DFT results

- HfFeGa5 (P4/mmm), -3.6% uniaxial strain along [100], other dimensions held: MS-B86bl density of states within about 0.2 eV of the Fermi level 0.341 states/eV per atom, energy relative to the unstrained cell 13.49 meV/atom, uniaxial stress, positive in tension -8.964 GPa
- Ni4Au (R-3m), at 2 GPa: DFT (r2SCAN) density of states within about 0.2 eV of the Fermi level 1.124 states/eV per atom, spin polarisation near the Fermi level -74.21 %, largest spin moment on one atom 0.847 μB
- W2CrSi2C5 (P3m1): BLYP density of states within about 0.2 eV of the Fermi level 0.419 states/eV per atom, spin polarisation near the Fermi level 5.48 %, largest spin moment on one atom 1.270 μB
- VNi2Zn (P4/mmm), on the lattice of VRu2Zn: hybrid DFT (HSE06) density of states within about 0.2 eV of the Fermi level 0.326 states/eV per atom, spin polarisation near the Fermi level 48.25 %, largest spin moment on one atom 1.762 μB
- tetragonal CaRu2As2 (calcium ruthenium arsenide) (I4/mmm): DFT (r2SCAN) density of states within about 0.2 eV of the Fermi level 0.275 states/eV per atom, Drude plasma energy (mean over directions) 3.827 eV, Drude plasma energy (in the basal plane) 3.399 eV, Drude plasma energy (along c) 4.564 eV, resistivity times mean free path, ρλ (mean over directions) 20.86 10⁻¹⁶ Ω m², resistivity times mean free path, ρλ (in the basal plane) 25.54 10⁻¹⁶ Ω m²
- tetragonal Hf5Ni3 intermetallic (P4/mmm): hybrid DFT (HSE06) density of states within about 0.2 eV of the Fermi level 0.576 states/eV per atom
- TiNbSnC (P63mc), on the lattice of TiNbGaC: r2SCAN+SOC density of states within about 0.2 eV of the Fermi level 0.458 states/eV per atom
- ScHfN2 (R-3m): hybrid DFT (HSE06) density of states within about 0.2 eV of the Fermi level 0.190 states/eV per atom, mean Fermi velocity 9.958 10⁵ m/s
- Ti2AlN (R3m): MVS density of states within about 0.2 eV of the Fermi level 0.425 states/eV per atom, mean Fermi velocity 3.952 10⁵ m/s
- cubic ScZrRhCu intermetallic (F-43m): r2SCAN+D3(BJ)-ATM density of states within about 0.2 eV of the Fermi level 0.684 states/eV per atom, mean Fermi velocity 4.283 10⁵ m/s
- rhombohedral BaSrZnSi (barium strontium zinc silicide) (R3m), on the lattice of BaSrZnAl: DFT (r2SCAN) density of states within about 0.2 eV of the Fermi level 0.425 states/eV per atom, mean Fermi velocity 2.378 10⁵ m/s
- Ag2MnPbTe4 (I-42m): DFT-PBEsol density of states within about 0.2 eV of the Fermi level 0.438 states/eV per atom, spin polarisation near the Fermi level 40.67 %, largest spin moment on one atom 3.597 μB
- Y2Ni2Ga (Immm): HISS density of states within about 0.2 eV of the Fermi level 0.388 states/eV per atom
- Ti2InC MAX phase, -2.25% uniaxial strain along [0001], other dimensions held: r2SCAN+SOC density of states within about 0.2 eV of the Fermi level 0.289 states/eV per atom, energy relative to the unstrained cell 6.666 meV/atom, uniaxial stress, positive in tension -6.464 GPa
- trigonal Ta4WC2N3 (P3m1): DFT (r2SCAN) density of states within about 0.2 eV of the Fermi level 0.256 states/eV per atom
- Ge3Sn5 (P-43m): DFT (r2SCAN) density of states within about 0.2 eV of the Fermi level 0.033 states/eV per atom
- cubic WIrTiAl intermetallic (F-43m), on the lattice of NbIrTiAl: r2SCAN+SOC density of states within about 0.2 eV of the Fermi level 0.735 states/eV per atom, largest spin moment on one atom 1.086 μB, largest orbital moment on one atom, in size 0.023 μB
- tetragonal Sc2NbZn intermetallic (P4/mmm), -1.2% biaxial strain in the (100) plane: DFT-PBEsol density of states within about 0.2 eV of the Fermi level 0.886 states/eV per atom, mean Fermi velocity 2.982 10⁵ m/s, energy relative to the unstrained cell 2.731 meV/atom, mean in-plane stress, positive in tension -2.004 GPa
- MnAgGa (P63/mmc), on the lattice of MnCuGa: hybrid DFT (HSE06) density of states within about 0.2 eV of the Fermi level 0.291 states/eV per atom, spin polarisation near the Fermi level -25.65 %, largest spin moment on one atom 4.249 μB
- tetragonal perovskite SrRuO3 (I4/mcm), +2% uniaxial strain along [001]: AM05 density of states within about 0.2 eV of the Fermi level 0.570 states/eV per atom, spin polarisation near the Fermi level -10.98 %, largest spin moment on one atom 1.103 μB; vs experiment: unstrained SrRuO3 (Pnma): ordered moment 1.4 μB (for Ru, neutron powder diffraction)
- D019 MoIr3: DFT-PBEsol density of states within about 0.2 eV of the Fermi level 0.580 states/eV per atom
- cubic YMgLaAg intermetallic (F-43m): DFT (r2SCAN) density of states within about 0.2 eV of the Fermi level 1.094 states/eV per atom, mean Fermi velocity 2.815 10⁵ m/s, Drude plasma energy (mean over directions) 3.469 eV, resistivity times mean free path, ρλ (mean over directions) 16.67 10⁻¹⁶ Ω m²
- YRe2Ga2C (P4/mmm): r2SCAN+rVV10 density of states within about 0.2 eV of the Fermi level 0.418 states/eV per atom
- LaRu2SiAs (I4mm), at 2 GPa: DFT (LDA) density of states within about 0.2 eV of the Fermi level 0.442 states/eV per atom
- tetragonal Sc2PSe (P4/mmm), on the lattice of Sc2AsSe: TPSS density of states within about 0.2 eV of the Fermi level 0.401 states/eV per atom, mean Fermi velocity 6.196 10⁵ m/s
- rhombohedral Ga4NAs2P (R3m): hybrid DFT (HSE06) density of states within about 0.2 eV of the Fermi level 0.039 states/eV per atom
- tetragonal BaCu3In intermetallic (I4mm): DFT (r2SCAN) density of states within about 0.2 eV of the Fermi level 0.403 states/eV per atom
- trigonal HfSn2Te6 (hafnium tin telluride) (P-3m1), +2% biaxial strain in the (0001) plane, other dimensions held: HSE06+D3(BJ) density of states within about 0.2 eV of the Fermi level 0.127 states/eV per atom, energy relative to the unstrained cell 7.565 meV/atom, mean in-plane stress, positive in tension 2.057 GPa
- Ta2WSiC4 (P3m1), +1.6% biaxial strain in the (0001) plane, other dimensions held: hybrid DFT (HSE06) density of states within about 0.2 eV of the Fermi level 0.378 states/eV per atom, energy relative to the unstrained cell 9.685 meV/atom, mean in-plane stress, positive in tension 7.411 GPa
- cubic Ca3MgO (calcium magnesium oxide) (Pm-3m): WC density of states within about 0.2 eV of the Fermi level 0.600 states/eV per atom
- Rh (P63/mmc), -1% biaxial strain in the (0001) plane: r2SCAN+SOC density of states within about 0.2 eV of the Fermi level 1.395 states/eV per atom, mean Fermi velocity 4.324 10⁵ m/s, energy relative to the unstrained cell 4.982 meV/atom, mean in-plane stress, positive in tension -6.119 GPa
- tetragonal CaCoRuGe2 (calcium cobalt ruthenium germanide) (I-4m2): vdW-DF3-opt1 density of states within about 0.2 eV of the Fermi level 0.576 states/eV per atom